YAgSSe (space group Cmm2), uniaxially strained by +2.25% along [010]
functional: DFT (PBEsol)
remark: doubtful
total (electronic + ionic) dielectric constant: 19.4

CaCdOS (space group P63mc)
functional: DFT (r2SCAN)
total (electronic + ionic) dielectric constant: 10.7

YAu2Si2 (space group I4/mmm)
functional: hybrid DFT (HSE06)
remark: without LO-TO splitting
maximum zone-center phonon frequency (no LO-TO splitting): 494 cm⁻¹

BeCdSeTe (space group Pmm2)
functional: DFT (PBEsol)
lowest ω_opt(Γ) (< 0 if imaginary): 64.28 cm⁻¹

HfAu4Zn3 (space group P4/mmm)
functional: AM05
atomic volume: 16.2 A^3/atom

Na2Li2SnO4 (space group C2/m)
functional: hybrid DFT (HSE06)
calculated minimum vertical band gap: 3.854 eV

B2NP (space group Pmc2_1)
functional: HLE17
direction-averaged hole mass mh (harmonic mean): 0.417 m0

Ir4SbAs3Se4 (space group R3)
functional: SCAN
direction-averaged hole mass mh (harmonic mean): 0.441 m0

ferroelectric LiTaO3, +4.5% (0001) biaxial strain, out-of-plane dimension fixed
functional: DFT (r2SCAN)
strain energy per atom: 33.41 meV atom⁻¹
avg. in-plane stress (+ = tension): 10.13 GPa

Ag2VPO6 (space group C2/m), at 4 GPa
functional: DFT (r2SCAN)
length of lattice vector a: 12.03 Å
cell parameter along the b axis: 6.208 Å
lattice constant c: 6.221 Å
crystallographic density Dx: 5.629 g/cm3
mean NN distance: 1.706 Å
shortest P–neighbor distance in the first coordination shell: 1.523 Å
experimental value: Ag2VPO6 (C2/m): a = 12.431, b = 6.298, c = 6.3 Å (single crystal, single-crystal X-ray diffraction, on the paper's own axes)

W2V3MoCr2 (space group I4mm)
functional: MACE-MPA-0 (machine-learned potential)
atomic volume: 14.0 A^3/atom

Sc3Se2SF3 (space group R32)
functional: DFT (PBEsol)
electron band mass: 0.28 m0

CdCu2Zn2Se5 (space group R3m)
functional: DFT (r2SCAN)
density of electronic states g(E) within roughly 0.2 eV on either side of the Fermi level: 0.481 states/eV per atom

NaLaHfO4 (space group P4/nmm)
functional: DFT (r2SCAN)
lowest ω_opt(Γ) (< 0 if imaginary): -69.55 cm⁻¹

wurtzite GaP (space group P63mc), +1.5% biaxial strain in the (11-20) plane, other dimensions held
functional: DFT (PBEsol)
remark: doubtful
total (electronic + ionic) dielectric constant: 12.7
experimental value: unstrained GaP (zincblende, F-43m): static permittivity 11 (300 K)

Cu2CdSiSTe3 (space group Cm)
functional: BEEF-vdW
E_form: -0.24 eV per atom

ordered Hf1.5Zr0.5OS (space group P3m1)
functional: hybrid DFT (HSE06)
remark: doubtful: it includes the strain energy of another functional's geometry
E_form: -1.78 eV per atom

MgAg2SiS4 (space group I-42m), at 4 GPa
functional: r2SCAN+D3(BJ)
total (electronic + ionic) dielectric constant: 7.3

Ru3Ni2Al5 (space group P4/mmm)
functional: MACE-MPA-0 (machine-learned potential)
stiffness matrix element C44: 106.8 GPa
Poisson's ratio from the Hill-averaged bulk and shear moduli: 0.262
polycrystalline longitudinal sound velocity: 6.711 km/s
vt (polycrystal): 3.812 km/s
Debye temperature from elastic constants: 536.1 K

Ta4AuC2P (space group P-6m2)
functional: DFT (PBEsol)
room-temperature resistivity: 28.4 μΩ-cm

Na2MgSiTe4 (space group I-4)
functional: DFT (r2SCAN)
remark: doubtful: it relaxed to a cell whose proportions differ from the given one's by over 8%
bulk modulus K: 20 GPa

In2Ga4AlP7 (space group Imm2)
functional: r2SCAN+D3(BJ)-ATM
direction-averaged hole mass mh (harmonic mean): 0.289 m0

Cd2HgBe2Se5 (space group R3m)
functional: RS-DDH
calculated minimum vertical band gap: 1.445 eV

RbCdCl3 (space group P6_3/mmc), (10-10)-plane biaxial strain: +0.75%
functional: DFT (PBEsol)
strain energy per atom: 0.323 meV atom⁻¹
avg. in-plane stress (+ = tension): 0.240 GPa